First-principles data

We ran r²SCAN on MgTaCu4 in F-43m (+0.75% biaxial strain in the (001) plane) and found that its D(E) averaged from about 0.2 eV below to about 0.2 eV above EF is 0.631 states/eV per atom, its elastic strain energy is 0.925 meV per atom and its direction-averaged in-plane stress σip (positive for tension) is 1.586 GPa. In the lab, C30H10F6N2O4S2 (P21/c) at ambient pressure shows a volume of 11.15 Å³/atom (296 K, diffraction). When C30H10F6N2O4S2 in P21/c (pressurized to 4 GPa) is calculated with HSE06+D3(BJ) (remark: doubtful: the cell isn't fully relaxed), the cell volume per atom is 9.4 Å3/atom. When K2HgSiTe4 in I-42m is calculated with SOGGA, the cell volume per atom is 31.3 Å3/atom. We ran r²SCAN on Sr2OsBiO6 in R-3 and found that its bulk modulus K is 138 GPa. When AlB4N5 in Imm2 is calculated with BEEF-vdW (remark: doubtful), the average electron effective mass is 0.42 m_0. Measurements on unstrained LaTaO4 (Cmc21) find a volume of 13.70 Å³/atom (diffraction). We ran r²SCAN on LaTaO4 in Cmc21 (+1.5% uniaxial strain along [100]) and found that its cell volume per atom is 13.8 Å3/atom. We ran HSE06 on MoOs3 in Pmmn (+1.5% (100) biaxial strain) and found that its theoretical bandgap is 0.00 eV. When Ga2In4P5As in P3m1 is calculated with PET-OMAD-S (machine-learned potential) (remark: without LO-TO splitting), the top zone-centre optical mode is 353 1/cm. We ran LDA on CaWMnP2 in I-4m2 and found that its net spin moment is 0.41 μ_B/atom. When NbW in Amm2 is calculated with PBEsol, the cell volume per atom is 16.5 Å3/atom. We ran r²SCAN on Rb4HgP2 in R-3m and found that its cell volume per atom is 40.3 Å3/atom. When a sheet of AgSbGa2S5 (-1% biaxial strain in its plane) is calculated with PBEsol+D3(BJ), the elastic strain energy is 1.402 meV per atom and the mean in-plane 2D stress (positive = tensile) is -1.587 N/m. Measurements on unstrained EuZnIn (alloy, Imma) find a saturation moment per atom of 2.333 μB (in a saturating field, 5 K, magnetisation). When EuZnIn in Imm2 (+1.6% biaxial strain in the (001) plane) is calculated with HSE06, the net spin moment is 2.40 μ_B/atom. We ran HSE06 on Sr4Au3Sb in I4/mmm (+2% biaxial strain in the (001) plane) and found that its cell volume per atom is 30.5 Å3/atom. We ran PBEsol on CeGa in R-3m and found that its avg. Fermi velocity vF is 3.279 10⁵ m/s. When MoIrNi in P21/m (-1.5% (001) biaxial strain) is calculated with PBEsol, the cell volume per atom is 13.0 Å3/atom. When HNiOF in R3m (two-up, two-down spin sequence) is calculated with PBEsol, the max. atomic spin moment ms is 1.557 μ_B and the magnetic energy difference E − E(FM start) is 4.653 meV per Ni atom. When thortveitite (Sc2Si2O7) in C2/m (at 10 GPa) is calculated with HLE17, the theoretical bandgap is 4.83 eV. When PbSnSTe in R3m is calculated with r²SCAN, the cell volume per atom is 29.3 Å3/atom. We ran HSE06 on Pt2Al3 in P-3m1 (under uniaxial strain of -2% in the [11-20] direction) and found that its D(E) averaged from about 0.2 eV below to about 0.2 eV above EF is 0.146 states/eV per atom. When Mn3GaVSe8 in R3m (+0.5% biaxial strain in the (0001) plane) is calculated with PBEsol (remark: doubtful), the net spin moment is 0.45 μ_B/atom. When Ti4Mn2Rh4Au2Al3Ga in Fmm2 (-1.5% uniaxial strain along [010]) is calculated with PBEsol, the D(E) averaged from about 0.4 eV below to about 0.4 eV above EF is 0.466 states/eV per atom, the elastic strain energy is 1.786 meV per atom and the longitudinal stress in uniaxial tension (+) or compression (−) is -2.545 GPa. When Ca2PdCuP2 in P-6m2 (+1% (0001) biaxial strain) is calculated with OFR2, the D(E) averaged from about 0.2 eV below to about 0.2 eV above EF is 0.264 states/eV per atom, the elastic strain energy is 2.617 meV per atom and the direction-averaged in-plane stress σip (positive for tension) is 2.408 GPa. When TiCo4Pt in F-43m (-1.5% biaxial strain in the (111) plane, other dimensions held) is calculated with LDA, the elastic strain energy is 9.350 meV per atom and the direction-averaged in-plane stress σip (positive for tension) is -9.252 GPa. When CdHgSSe in Ima2 (+3% (001) biaxial strain) is calculated with vdW-DF-cx, the theoretical bandgap is 0.00 eV. We ran r²SCAN on TaV7 in I4/mmm (remark: without LO-TO splitting) and found that its top zone-centre optical mode is 261 1/cm. We ran rev-vdW-DF2 on Mn2Ga2S5 in P-3m1 (nonmagnetic calculation) and found that its cell volume per atom is 17.4 Å3/atom. We ran rVV10 on RuPtRhAl in F-43m (remark: without LO-TO splitting) and found that its top zone-centre optical mode is 244 1/cm. When Li2HgSiSe4 in Aem2 is calculated with PET-OMAD-S (machine-learned potential), the polycrystalline shear modulus in the Voigt-Reuss-Hill approximation is 12.66 GPa, the aggregate Young's modulus Y (VRH) is 33.75 GPa, the maximum zone-centre phonon frequency ω_max of the modelled cell is 438.1 1/cm, the relative energy E_rel (reference: I-42m ordering) is 4.284 meV per atom, the VRH Poisson's ratio is 0.333 and the longitudinal sound speed in the polycrystalline material is 3.230 km/s. When CuAl3As2Te2 in P-4m2 is calculated with HSE06, the theoretical direct band gap is 1.617 eV. We ran PET-OMat-S (machine-learned potential) on half-Heusler MgCuSb in F-43m (+3% biaxial strain in the (001) plane, other dimensions held) (remark: without LO-TO splitting) and found that its top zone-centre optical mode is 192 1/cm. When Ga8TeSe4S3 in P3m1 (-2.4% (0001) biaxial strain) is calculated with HSE06+D3, the lattice parameter along the a axis is 3.643 Å, the lattice constant c is 32.94 Å, the density ρ is 4.814 g/cm³, the mean nearest-neighbor separation is 2.404 Å, the minimum first-shell distance around Te is 2.558 Å and the longest Te bond length in the first coordination shell is 2.558 Å.